DFT results

According to PBE, NaCl-type MgTe has a computed direct gap E_g,dir of 2.091 eV. Experimentally, MgTe (F-43m) has a band gap of 3.67 eV (2 K).